First-principles data

According to r2SCAN+SOC, ZnPd3Sr2Ge4 (P-4m2) (uniaxial strain ε = -1% along [001]) has a volume of 20 Å³/atom.
At the GGA-PBEsol level, Ta2NbMo3 (R-3m) shows a volume of 17 Å³/atom.
According to LDA+U, SnLi2F6 (P-31m) has a volume of 10 Å³/atom.
At the r²SCAN level, Ca5Bi2O2 (P4/mmm) (+3.6% biaxial strain in the (001) plane) shows a volume of 26 Å³/atom.
According to r²SCAN, MoZrCN (R3m) (under 6 GPa) has a volume of 11 Å³/atom.
When GaTe (C2/m) at ambient pressure is measured, the volume is 29.94 Å³/atom (diffraction). At the GGA-PBEsol level, rock-salt GaTe (Fm-3m) (under 2 GPa) shows a volume of 24 Å³/atom.
As measured, La (Fm-3m) at ambient pressure has a volume of 37.03 Å³/atom (diffraction). According to rVV10, body-centered cubic La (under 2 GPa) has a volume of 36 Å³/atom.
At the PET-OMAD-S (machine-learned potential) level, Ge6S3Se2Te (Cm) shows a volume of 22 Å³/atom.
According to r²SCAN, CaCsSbCl6 (P312) (biaxially strained by -0.5% in the (0001) plane) has a volume of 37 Å³/atom.
In experiments on C9H6CrO3 (P21/m), the volume is 11.10 Å³/atom (100 K, diffraction). According to r2SCAN+rVV10, C9H6CrO3 (P2_1/m) has a volume of 10 Å³/atom.
When C5H4N2O3S2 (P-1) is measured, the volume is 11.38 Å³/atom (293 K, diffraction). According to PET-MAD-S 1.6+D3(BJ) (machine-learned potential), C5H4N2O3S2 (P-1) has a volume of 11 Å³/atom.
At the SevenNet-l3i5 (machine-learned potential) level, NiPd2CoFe4 (I4/mmm) shows a volume of 13 Å³/atom.
Experiment gives C6H5ClN2O2 (Pc) at ambient pressure a volume of 11.31 Å³/atom (293 K, diffraction). At the r2SCAN+D3(BJ) level, C6H5ClN2O2 (Pc) (at 0.5 GPa) shows a volume of 10 Å³/atom.
According to r²SCAN, PdCoSrO6 (P-31c) has a volume of 13 Å³/atom.
According to r²SCAN, Ba2Ag3Se2P2 (I4/mmm) has a volume of 26 Å³/atom.
At the GGA-PBEsol level, La2DyAg (I4/mmm) shows a volume of 29 Å³/atom.
According to PET-OMat-S (machine-learned potential), Ba2LaSbO6 (R-3) (-1% biaxial strain in the (0001) plane) has a volume of 16 Å³/atom.
When TeO2 (P41212) is measured, the volume is 14.70 Å³/atom (diffraction). According to SCAN+rVV10, alpha-TeO2 has a volume of 14 Å³/atom.
According to PET-OMat-S (machine-learned potential), AuRb4I2Cl (Imma) has a volume of 47 Å³/atom.
At the HSE level, Ba3CaHf2S8 (P-3m1) shows a volume of 30 Å³/atom.
At the EAM (force field) level, Au2Ni7 (P-62m) shows a volume of 13 Å³/atom.
When unstrained AgCd2GaS4 (Pmn21) is measured, the volume is 23.30 Å³/atom (293 K, diffraction). According to r²SCAN, AgCd2GaS4 (Pmn21) (-4.5% biaxial strain in the (001) plane) has a volume of 22 Å³/atom.
At the r2SCAN+rVV10 level, hexagonal close-packed Ar (under 4 GPa) shows a volume of 25 Å³/atom.
According to GGA-PBEsol, SnCdP2 (P-4m2) has a volume of 25 Å³/atom.